Task: estimate the OFR2 result for Tl2BaPtO4 in I-4m2 (on the lattice of K2BaPtO4) (remark: doubtful: a missing or small moment may come from starting with too little spin, or none).
Answer: calculated energy gap 0.0 eV

Q: What does HSE06 hybrid DFT give for MgZrCd in P4/nmm?
A: The calculated energy gap is 0.0 eV.

Task: estimate the B3LYP result for Hg2Cd4S3Se3 in P3m1 ((0001) in-plane biaxial strain of +0.8%).
Answer: calculated energy gap 1.2 eV

Task: estimate the vdW-DF2 result for Cd3PbTe4 in Pm-3m (lattice fixed to that of Hg3PbTe4).
Answer: calculated energy gap 0.0 eV

Task: estimate the HSE06 hybrid DFT result for Cs2USe4 in I4/mmm.
Answer: calculated energy gap 1.0 eV

Q: What does HSE06 hybrid DFT give for Eu4MgZn3Ge4 in Imm2?
A: The calculated energy gap is 0.0 eV.

Task: estimate the HSE06 hybrid DFT result for InAlPSb in P-4m2.
Answer: calculated energy gap 0.8 eV

Task: estimate the N12 result for NaCuMnSe2 in Cm (+1.6% biaxial strain in the (001) plane).
Answer: calculated energy gap 0.7 eV

Q: What does DD-r2SCANH give for Mg2PN3 in Cmc21 (+1.2% biaxial strain in the (100) plane)?
A: The calculated energy gap is 6.0 eV.
When unstrained Mg2PN3 (Cmc21) is measured, the band gap is 5.0 eV (powder, diffuse reflectance).

Task: estimate the DFT-LDA result for Ba2AgAuIn in Pmmn.
Answer: calculated energy gap 0.0 eV

Task: estimate the r2SCAN0 result for C7H8Cl2O4 in C2 (at 8 GPa).
Answer: calculated energy gap 6.1 eV

Q: What does r2SCAN meta-GGA give for Cs2NaAsF6 in Fm-3m?
A: The calculated energy gap is 5.1 eV.

Task: estimate the HSE06 hybrid DFT result for Ga2SeS in P2/m (-1% uniaxial strain parallel to [010]).
Answer: calculated energy gap 2.2 eV

Q: What does HSE06 hybrid DFT give for MgCdNi4Ga2 in Cmmm (on the lattice of MgCdPt4Ga2)?
A: The calculated energy gap is 0.0 eV.

Q: What does HISS give for YNiAg in Pmma?
A: The calculated energy gap is 0.0 eV.

Task: estimate the HSEsol result for SOI2 in P21/m.
Answer: calculated energy gap 1.8 eV

Task: estimate the BEEF-vdW result for ZrTi7Au2Ag2 in I4mm ((001) in-plane biaxial strain of +1.5%).
Answer: calculated energy gap 0.0 eV

Task: estimate the DFT-LDA result for C10H6B2F4N4 in C2/m (P = 2 GPa).
Answer: calculated energy gap 3.5 eV

Q: What does HSE06 hybrid DFT give for RbKAg2Cl6 in P-1 (at 2 GPa)?
A: The calculated energy gap is 0.0 eV.

Q: What does r2SCAN50 give for Al5As4Sb in Imm2 ((001) in-plane biaxial strain of +3.6%)?
A: The calculated energy gap is 3.6 eV.

Q: What does GGA-PBEsol give for YbH4N2 in I41/amd (remark: 4f levels left out)?
A: The calculated energy gap is 2.3 eV.

Q: What does QSGW give for TiSiO4 in I41/a (+3% uniaxial strain along [110])?
A: The calculated energy gap is 5.0 eV.

Q: What does HSE06+D3 give for TeO2 in Ima2?
A: The calculated energy gap is 4.0 eV.
Experiment gives TeO2 (amorphous) an optical gap of 3.79 eV (UV optical absorption).

Q: What does r2SCANh give for Pb3STeSe in C2/m (+1.2% biaxial strain in the (100) plane)?
A: The calculated energy gap is 1.0 eV.

Task: estimate the HSE06 hybrid DFT result for K2NaLaF6 in I4/m.
Answer: calculated energy gap 8.2 eV

Q: What does DFT-LDA give for Zr2TiS4Se2 in P3m1 (remark: doubtful: the gap is so narrow that the bands may be crossed or inverted)?
A: The calculated energy gap is 0.0 eV.

Q: What does HSE06 hybrid DFT give for YCo2Ga2 in I4/mmm?
A: The calculated energy gap is 0.0 eV.

Q: What does BEEF-vdW give for Zr5Al3 in I4/mcm (-1.5% uniaxial strain parallel to [001])?
A: The calculated energy gap is 0.0 eV.

Q: What does HSE06 hybrid DFT give for wurtzite ZnTe in P63mc ((10-10) in-plane biaxial strain of -1.6%)?
A: The calculated energy gap is 2.2 eV.
In the lab, ZnTe (P63mc) shows a band gap of 2.3 eV (nanostructure, micro-photoluminescence of single nanowires at room temperature).

Q: What does TASK give for C7H6ClNO2 in P-1?
A: The calculated energy gap is 4.3 eV.

Q: What does HSE06 hybrid DFT give for MgAg2GeSe4 in I-42m?
A: The calculated energy gap is 1.2 eV.

Task: estimate the MN12-SX result for Pb6S2SeTe3 in C2/m ((001) in-plane biaxial strain of +1.5%).
Answer: calculated energy gap 1.3 eV